Simulation summary

Compound; Symmetry; System; Functional; Remark; Result; measured
Ba2SnTiO6; Fm-3m; -; DFT (PBE); -; total-energy difference E − E_P4/mmm -12.99 meV per atom; -
CdCl2-type manganese dichloride; -; -; vdW-DF-C09; not the ground state; "isotropic shear modulus μ (Hill approximation) 14.62 GPa; polycrystalline Young's modulus (Hill) 37.72 GPa; second-order elastic constant C11 70.06 GPa; second-order elastic constant C12 23.99 GPa; second-order elastic constant C13 15.83 GPa; second-order elastic constant C33 35.45 GPa"; -
VSn3S6Se2; P2/m, No. 10; +0.8% biaxial strain in the (001) plane; PBE+D3(BJ); -; "longest center-to-vertex distance in the V coordination polyhedron 2.499 Å; (001) out-of-plane strain -1.133 %"; -
GaAl3As4; Amm2; +3% uniaxial strain along [100], other dimensions held; r²SCAN+D3(BJ)-ATM; -; "E(ε) − E(0) 8.885 meV per atom; tension-positive uniaxial stress 4.101 GPa"; -
Li2CdSiSe4; I-4; -; DFT (PBE); -; mean atomic volume 25 Å³/atom; -
fluorite-type CoSi2; Fm-3m; -1.5% biaxial strain in the (001) plane; GFN1-xTB (tight binding); -; mean atomic volume 14 Å³/atom; unstrained CoSi2 (Fm-3m): volume 12.87 Å³/atom (diffraction)
BAl3N4; C2/m, No. 12; -; GLLB-SC; -; hole effective mass (harmonic mean over directions) 1.009 mₑ; -
AlBNP; P3m1, No. 156; -2% biaxial strain in the (0001) plane; DFT-LDA; -; mean atomic volume 11 Å³/atom; -
TiNbRu2; P4/mmm, No. 123; +3.6% shear strain between [110] and [001]; PET-OMat-S (machine-learned potential); -; "E(ε) − E(0) 5.155 meV per atom; shear component of the stress tensor 3.002 GPa"; -
ordered Si0.75Ge0.25O2; C2, No. 5; -; PBE0@PBE; -; calculated electronic band gap 7.5 eV; -
ZnAl4; R-3m, No. 166; -; PET-OMat-S (machine-learned potential); -; "isotropic shear modulus μ (Hill approximation) 22.26 GPa; polycrystalline Young's modulus (Hill) 60.68 GPa; second-order elastic constant C11 102.1 GPa; second-order elastic constant C12 56.17 GPa; second-order elastic constant C13 61.54 GPa; second-order elastic constant C33 103.0 GPa"; -
In3AlSb3As; Pm, No. 6; +2.4% uniaxial strain along [010]; PBE+D3(BJ); -; mean atomic volume 32 Å³/atom; -
K3Cl2I; P-6m2, No. 187; -; DFT-LDA; -; lowest q = 0 optical phonon frequency ν_opt (minus sign if imaginary) 56.35 cm⁻¹; -
Ti4Mo4C5; Cm, No. 8; -1% biaxial strain in the (010) plane; r2SCAN meta-GGA; -; mean atomic volume 12 Å³/atom; -
BST 50/50; Fm-3m, No. 225; +1.5% biaxial strain in the (001) plane, other dimensions held; DFT (PBEsol); -; "E(ε) − E(0) 6.681 meV per atom; direction-averaged in-plane stress σip (positive for tension) 6.017 GPa"; -
RbK5Cl6; C2/m, No. 12; -; DFT (PBEsol); -; "unit-cell parameter a 7.717 Å; unit-cell edge length b 13.36 Å; lattice parameter c 7.714 Å; mass density 2.186 g/cm^3; average nearest-neighbor distance 3.110 Å; conventional unit cell angle β 109.5 degrees"; -
YGaO3; R32; -; MACE-MPA-0 (machine-learned potential); -; formation energy per atom -2.7 eV per atom; -
CoNiSi2; Pmm2, No. 25; -; r2SCAN meta-GGA; doubtful: it includes the strain energy of another functional's geometry; formation energy per atom -0.4 eV per atom; -
2H-SiC; P63mc; -; BLYP; -; mean atomic volume 11 Å³/atom; volume 10.34 Å³/atom (diffraction)
RhCo; P-6m2, No. 187; +3% biaxial strain in the (0001) plane; DFT (PBE); -; magnetization M 1.2 Bohr magnetons per atom; -
MoCo2Si6; P-3m1, No. 164; at 5 GPa; DFT (PBE); -; "unit-cell parameter a 3.637 Å; lattice parameter c 10.66 Å; mass density 5.198 g/cm^3; average nearest-neighbor distance 2.297 Å; average Mo-site bond length (8 nearest neighbors) 2.622 Å"; -
Co2RhNiP2; P-62m; at 15 GPa; vdW-DF-cx; doubtful; DOS within ~0.4 eV of EF 0.757 states/eV per atom; -
WSeTe; -; freestanding sheet; LAK; -; ionization potential 4.9 eV; -
HfGeSiO6; P2, No. 3; -; DFT (PBEsol); -; electron effective mass m* 0.64 mₑ; -
TiSi2O6; C2/c, No. 15; -; PET-OMAD-S (machine-learned potential); -; mean atomic volume 12 Å³/atom; -
YSc2In2N5; Immm, No. 71; -; HSEsol; -; calculated smallest valence-to-conduction band gap at the same k-point 2.003 eV; -
TiNbO4; I-4m2; +3.6% biaxial strain in the (001) plane; CHGNet 0.3.0 (machine-learned potential); -; "E(ε) − E(0) 17.71 meV per atom; direction-averaged in-plane stress σip (positive for tension) 5.662 GPa"; -
ordered Zr0.75Ti0.25O2; Amm2, No. 38; -; rigid-ion Morse (force field); doubtful; mean atomic volume 11 Å³/atom; -
Sr2PbTiO6; P4mm, No. 99; -; DFT-LDA; doubtful: it includes the strain energy of another functional's geometry; total-energy difference E − E_P4/mmm -2.41 meV per atom; -
Cs3AuSe; P63/mmc, No. 194; -; r2SCAN meta-GGA; -; hole effective mass (harmonic mean over directions) 3.072 mₑ; -
K2CuAsCl6; Fm-3m, No. 225; -; DFT (PBEsol); -; "second-order elastic constant C44 14.74 GPa; polycrystalline Poisson's ratio ν (Hill average) 0.334; longitudinal sound speed in the polycrystalline material 4.481 km s⁻¹; vt (polycrystal) 2.240 km s⁻¹; Debye temperature from elastic constants 259.8 K"; -
HfZr2CN2; C2/m; -; DFT (PBEsol); -; DOS within ~0.4 eV of EF 0.272 states/eV per atom; -